## W23ReN48 (space group C222)
r2SCAN meta-GGA results
volume: 21 Å3/atom

## SnSr7Ba24O32 (space group R3m, rhombohedral)
r2SCAN0 results
volume: 20 Å3/atom

## TcIn15Se16S8 (space group P1, triclinic)
r2SCAN+rVV10 results
volume: 32 Å3/atom

## ZrPbO4 (space group I4_1/a, tetragonal)
r2SCAN+rVV10 results
volume: 12 Å3/atom

## Zr4BN (space group P2/m)
r2SCAN meta-GGA results
volume: 18 Å3/atom

## ScTeSe4 (space group C2/m, monoclinic)
optB86b-vdW results
volume: 26 Å3/atom

## L12 Pt3Fe (space group Pm-3m, cubic)
DFT (PBEsol) results
volume: 14 Å3/atom
measured: volume 14.42 Å³/atom (diffraction)

## CrMn2O4 (space group C2/c, monoclinic)
HSE06 hybrid DFT results
volume: 11 Å3/atom

## CuCd2InS4 (space group I-42m)
r2SCAN+rVV10 results
volume: 23 Å3/atom

## Ta16Sc15LaO64 (space group C2, monoclinic)
r2SCAN meta-GGA results
volume: 12 Å3/atom

## HfTi7Si8O28 (space group C2)
r2SCAN+U results
volume: 11 Å3/atom

## Fe3Sr8N8 (space group C2/m, monoclinic)
r2SCAN meta-GGA results
volume: 19 Å3/atom
measured: volume 18.96 Å³/atom (295 K, diffraction)

## CeThN2 (space group R-3m)
r2SCAN meta-GGA results
volume: 17 Å3/atom

## Sr2GaSbO6 (space group I4/m)
HSE06 hybrid DFT results
volume: 12 Å3/atom

## SrZn2O3 (space group Cmc21)
r2SCAN+rVV10 results
volume: 14 Å3/atom

## Zr5Sb4 (space group P6_3/mcm, hexagonal)
r2SCAN meta-GGA results
volume: 22 Å3/atom